formula  symmetry  case  theory  result  measured
TaSnSe4  P2/m  -  LDA  total DOS at the Fermi energy 0.500 states/eV per atom  -
zinc germanium nitride  P-6m2  pressure: 3 GPa  PBE+D3(BJ)  Fermi velocity averaged over the Fermi surface 3.382 10⁵ m/s  -
Ti3VO8  Cmmm  +2.4% (001) biaxial strain, out-of-plane dimension fixed  TPSS  maximum spin magnetic moment on a single atom 0.867 Bohr magnetons  -
NaCO2  P21/c  +1% uniaxial strain along [010]  PBEsol  lowest optical phonon frequency at Γ (imaginary shown as negative) 56.19 cm⁻¹; mean high-frequency relative permittivity 2.357; direction-averaged n(0) 1.535  unstrained NaCO2 (P21/c): refractive index = 1.524 (at 589 nm, middle principal value)
GaAlO3  R32  -  LDA  static relative permittivity 12  -
Al2TaNbO8  P2  -  PBEsol  computed E_g 3.3 eV  -
YGa3  Pm-3m  pressure: 10 GPa  PBEsol  density of states within about 0.2 eV of the Fermi energy 0.360 states/eV per atom; Fermi velocity averaged over the Fermi surface 8.062 10⁵ m/s  -
MnCuB8  C2/m  -  PET-OMat-S (machine-learned potential)  isotropic shear modulus μ (Hill approximation) 125.4 GPa; E_Hill 315.4 GPa  -